Formula & Space group & experiment & Method & Cell volume per atom [Å^3/atom] \\
\hline
calcium vanadium oxide (Ca$_2$V$_3$O$_8$) & C2/m, monoclinic & - & r2SCAN+U+rVV10 & 11.9 \\
stannite-type CuZn$_2$GaS$_4$ & - & volume = 19.03 Å³/atom (299 K, diffraction) & r2SCANh & 19.1 \\